{"compound": "chalcopyrite CdGeP2", "space_group": "I-42d", "system": "(110) surface, 4.0 Å film", "method": "HSE06@PBE", "calculated VBM–CBM gap [eV]": 1.9, "experiment": "bulk CdGeP2 (I-42d): band gap = 1.72 eV"}
{"compound": "trigonal InGaPAs(11-20) surface", "space_group": "P3m1, trigonal", "system": "film thickness 6.1 Å", "method": "DFT-PBEsol", "surface energy σ [J/m2]": 0.6}